DFT results

Calculations on CaMgMo2N6 in P1 (-2% biaxial strain in the (010) plane) with HSE06@PBE yield a calculated smallest direct gap of 1.063 eV.
With DFT-HSE06, we obtain for Ca2MgSe3 in Immm a calculated smallest direct gap of 3.378 eV.
With rev-vdW-DF2, we obtain for AlCl6In in C2 (+1.5% axial strain in the [100] direction) a calculated smallest direct gap of 3.590 eV.
Calculations on AsBCdO5 in P3_121 with HSE12s yield a calculated smallest direct gap of 3.996 eV.
With DFT-r2SCAN, we obtain for CaNb2S6 in C2/m (-2% uniaxial strain along [100]) a calculated smallest direct gap of 1.314 eV.
Calculations on ZnSiO3 in Ibam (+2% uniaxial strain along [001], other dimensions held) with r2SCAN+D3(BJ) yield a calculated smallest direct gap of 4.093 eV.
Calculations on Cd3Hg2S5 in R3m with DFT-PBEsol yield a calculated smallest direct gap of 0.224 eV.
With vdW-DF-C09, we obtain for Na2YScTe4 in P2/m a calculated smallest direct gap of 0.796 eV.
With DFT (LDA), we obtain for defect chalcopyrite cadmium aluminum selenide in I-4 ((001) plane strained biaxially by -0.8%) a calculated smallest direct gap of 1.881 eV. In the lab, unstrained CdAl2Se4 (I-4) shows a band gap of 3.08 eV (13 K, optical energy gap).
Calculations on P4S3Se2 in C2/c (lattice fixed to that of As4Se2S3) with HSE06+D3(BJ) yield a calculated smallest direct gap of 1.612 eV and a median energy of the optical transitions of 5.372 eV.
Calculations on C26H26S2 in P-1 (at 2 GPa) with HSE06+D3(BJ) (remark: doubtful: the cell isn't fully relaxed) yield a calculated smallest direct gap of 3.006 eV and a hole mass (harmonic mean over directions) of 1.450 m_e.
Calculations on BeCu2GeS4 in I-4 with LAK yield a calculated smallest direct gap of 1.828 eV.
Calculations on MgCdPbHgSe4 in I-4 with DFT-PBEsol yield a calculated smallest direct gap of 1.611 eV.
Calculations on pyrochlore bismuth stannate in Fd-3m with DFT-HSE06 yield a calculated smallest direct gap of 4.224 eV and a median energy of the optical transitions of 7.427 eV.
With DFT (LDA), we obtain for F14N2Pd in I4/m ((001) plane strained biaxially by +3%) a calculated smallest direct gap of 2.199 eV.
With GW (G0W0 from r2SCAN), we obtain for zirconium titanate in P-42_1m (-1% axial strain in the [001] direction) a calculated smallest direct gap of 4.022 eV. Experiment gives unstrained ZrTiO4 (alloy, Pbcn) a band gap of 3.65 eV (diffuse reflectance at room temperature).